Calculated properties

With PBE, we obtain for Ti_Zr (site 2 of 2) in Ta2Zr3C5 in C2/m (1 in every 9 substituted) (remark: doubtful) a DOS within ~0.4 eV of EF of 0.278 states/eV per atom.
With LDA, we obtain for a two-dimensional (2D) nanosheet of antimony telluride in R-3m (3 layers thick) an electron affinity χ of 4.62 eV.
Calculations on TiSeTe in P-3m1 (+1% biaxial strain in the (0001) plane, indexed on the ordered cell) with PBE+D3(BJ) yield a DOS within ~0.4 eV of EF of 0.622 states/eV per atom.
With PBE, we obtain for the (11-20) face of NbTaC in P3m1 (thickness t = 6.2 Å) a DOS within ~0.2 eV of EF of 0.907 states/eV per atom.
With HSE06, we obtain for half-Heusler CoTiAs a calculated energy gap of 1.70 eV.
With PBEsol, we obtain for the (100) surface of TiNbGe2 in Cmmm (5.4 Å film) a work function Φ of 4.19 eV.
With PBE, we obtain for TaNb3O8 in Cmmm a lattice constant a of 6.985 angstrom, a lattice constant b of 7.019 angstrom and a c lattice constant of 5.875 angstrom.
Calculations on the (111) face of L12 FePt3 (thickness t = 4.5 Å) with PBEsol (remark: not the ground state) yield a surface energy σ of 1.94 J/m².
Calculations on Cd_Ga in GaInO3 in R-3 (1 in every 8 substituted) with PBE yield a lattice constant a of 5.355 angstrom, a c lattice constant of 14.36 angstrom, an average bond length at the dopant site (6 nearest neighbors) of 2.252 angstrom and a ΔV_atom/V_atom of 2.221 %.
Calculations on Se substituting for Sb in Ga3As2Sb in P3m1 (1 in 4) with PBEsol yield a lattice constant a of 4.134 angstrom, a c lattice constant of 10.05 angstrom, an average bond length at the dopant site (4 nearest neighbors) of 2.581 angstrom and a ΔV_atom/V_atom of -0.395 %.
Calculations on Na3LiO2 in Pn-3m with PBEsol+D3(BJ) yield a volume of 12.3 A^3/atom.
Calculations on the (11-20) face of vanadium nitride in P63mc (thickness t = 4.5 Å) with PBEsol yield a surface energy σ of 1.59 J/m².
Calculations on a two-dimensional (2D) nanosheet of Sb2SeTe2 in R3m (2 layers thick) with HSE06@PBE yield a calculated direct band gap of 0.640 eV. As measured, bulk Sb2SeTe2 (alloy, R-3m) has a band gap of 0.24 eV (300 K, infrared transmission).
Calculations on the (11-20) face of AlGa2InAs4 in R3m (thickness t = 8.3 Å) with AM05 (remark: doubtful: it includes the strain energy of another functional's geometry) yield a surface energy σ of 0.58 J/m².
With r2SCAN, we obtain for Cl_S (4-fold site) in Chevrel-phase lanthanum molybdenum sulfide (1 in every 16 substituted) (remark: doubtful) a DOS within ~0.4 eV of EF of 0.180 states/eV per atom.
Calculations on a two-dimensional (2D) nanosheet of HgPbTe2 in R3m (1 monolayer) with HSE06@PBE (remark: doubtful) yield an electron affinity χ of 4.49 eV.
With PBEsol, we obtain for N_C (site 1 of 2) in Si5C3Ge2 in I-4m2 (with 6.67% nitrogen) a DOS within ~0.4 eV of EF of 0.221 states/eV per atom.
Calculations on RuPt3 in Imm2 with SevenNet-0 (machine-learned potential) yield a formation energy per atom of 0.08 eV/atom.
Calculations on GaInNAs in P3m1 with PBE yield a DOS within ~0.4 eV of EF of 0.293 states/eV per atom.
With PBE, we obtain for ordered Cd0.5Zn0.5Te in P3m1 a volume of 32.8 A^3/atom.
With r2SCAN, we obtain for the (110) surface of CoPd2Ni in Pmm2 (10.6 Å film) a magnetization M of 0.88 μB per atom.
Calculations on the (001) surface of diamond cubic Si in Fd-3m (9.5 Å film, hydrogen-capped) with HSE06 yield a calculated energy gap of 1.99 eV. In the lab, bulk Si (diamond cubic, Fd-3m) shows a band gap of 1.1 eV.
With r2SCAN, we obtain for GaHf in P-6m2 (remark: doubtful: it includes the strain energy of another functional's geometry) a formation energy per atom of -0.26 eV/atom.
With PBE+D3(BJ), we obtain for a sheet of Ta2WS6 in Cm (2 layers) a cleaving energy of 0.58 J/m².